C6H18BGaO [P21/c] (at 1 GPa) was studied in r²SCAN+D3(BJ), where its theoretical smallest direct gap equals 6.165 eV.
La2O9SiTi2 [C2/m] was studied in DFT (r2SCAN), where its theoretical smallest direct gap equals 3.127 eV.
BaO3Si [P212121] (at 1.5 GPa) was studied in hybrid DFT (HSE06), where its theoretical smallest direct gap equals 6.553 eV.
Al5GaInSb7 [R3m] was studied in DFT (r2SCAN), where its theoretical smallest direct gap equals 0.626 eV.
Within hybrid DFT (HSE06), CsN2V [Fd-3m] (+1% uniaxial strain along [110], other dimensions held) is found to have a theoretical smallest direct gap of 1.245 eV, an energy relative to the unstrained cell of 1.016 meV/atom and a uniaxial stress, positive in tension of 1.971 GPa.
Within hybrid DFT (HSE06), C13H11Br2N2Sb [Cm] (-1% biaxial strain in the (001) plane) is found to have a theoretical smallest direct gap of 3.003 eV, an energy relative to the unstrained cell of 0.063 meV/atom and a mean in-plane stress, positive in tension of -0.077 GPa.
Within hybrid DFT (HSE06), I6In2LaNa [R3] (-1.5% uniaxial strain along [0001]) is found to have a theoretical smallest direct gap of 3.556 eV, a hole mass (harmonic mean over directions) of 1.272 m_e, an energy relative to the unstrained cell of 0.305 meV/atom and a uniaxial stress, positive in tension of -0.120 GPa.
Within hybrid DFT (HSE06), B3CsS5 [P1] (+1.5% uniaxial strain along [100]) is found to have a theoretical smallest direct gap of 3.617 eV, an energy relative to the unstrained cell of 0.903 meV/atom and a uniaxial stress, positive in tension of 0.807 GPa.
Ca5MgSTe5 [Cm] (+1.5% biaxial strain in the (100) plane, other dimensions held) was studied in HSE12, where its theoretical smallest direct gap equals 3.061 eV.
Gd2S3-type O3Y2 (at 5 GPa) was studied in hybrid DFT (HSE06), where its theoretical smallest direct gap equals 4.262 eV. In the lab, O3Y2 (Ia-3) at ambient pressure shows a band gap of 5.5 eV.
Within DFT (r2SCAN), alpha-Zn3P2 [P42/nmc] (-2.4% uniaxial strain along [001]) is found to have a theoretical smallest direct gap of 0.549 eV. Measurements on unstrained Zn3P2 (P42/nmc) find a band gap of 1.5 eV (300 K, direct).
Al3Ga3S6Se2Te [Cm] (+2% biaxial strain in the (001) plane) was studied in hybrid DFT (HSE06), where its theoretical smallest direct gap equals 1.690 eV, its hole mass (harmonic mean over directions) equals 0.822 m_e, its energy relative to the unstrained cell equals 4.368 meV/atom and its mean in-plane stress, positive in tension equals 1.529 GPa.
Within DD-RSH-CAM, Ga3SSe2 [P3m1] (-1.5% biaxial strain in the (0001) plane) is found to have a theoretical smallest direct gap of 2.619 eV.
Within MS-PBEl, Li2O4U [Cmmm] is found to have a theoretical smallest direct gap of 2.100 eV.
Within AM05, Au2Se [Pn-3m] is found to have a theoretical smallest direct gap of 1.724 eV.
Ca2MoO8Se [I-4] (+1.8% shear strain between [110] and [001]) was studied in DFT (r2SCAN), where its theoretical smallest direct gap equals 4.216 eV.
ordered PtS1.6Se0.4 [P-3m1] (+2% uniaxial strain along [1-100]) was studied in HSE06+D3, where its theoretical smallest direct gap equals 1.430 eV, its energy relative to the unstrained cell equals 3.920 meV/atom and its uniaxial stress, positive in tension equals 3.387 GPa.
Ca3OSi [Pnma] (-2.25% uniaxial strain along [100], other dimensions held) was studied in hybrid DFT (HSE06), where its theoretical smallest direct gap equals 0.567 eV, its energy relative to the unstrained cell equals 4.833 meV/atom and its uniaxial stress, positive in tension equals -3.239 GPa. Experiment gives unstrained Ca3OSi (Pnma) a band gap of 0.87 eV (powder, diffuse reflectance).
ordered Tl2Si0.5Ge0.5S5 [P1] (on the lattice of In4SiGeS10) was studied in hybrid DFT (HSE06), where its theoretical smallest direct gap equals 1.986 eV.
Within PBE0, CaF6Si [R-3] (+2% uniaxial strain along [0001], other dimensions held) is found to have a theoretical smallest direct gap of 10.44 eV and a median energy of the optical transitions of 20.18 eV.
Within GW (G0W0@r²SCAN), F6TiZn [Fm-3m] (at 12 GPa) is found to have a theoretical smallest direct gap of 8.523 eV.
Within optB88-vdW, Mg3N2 [P-3m1] (-1.5% biaxial strain in the (11-20) plane) is found to have a theoretical smallest direct gap of 1.739 eV. In experiments on unstrained Mg3N2 (Ia-3), the band gap is 2.8 eV.
Within hybrid DFT (HSE06), Ba2AlNbO6 [Fm-3m] (+2% biaxial strain in the (111) plane) is found to have a theoretical smallest direct gap of 4.430 eV, an energy relative to the unstrained cell of 11.51 meV/atom and a mean in-plane stress, positive in tension of 7.518 GPa.
BeCd5Te6 [P3m1] was studied in DFT (r2SCAN), where its theoretical smallest direct gap equals 1.332 eV.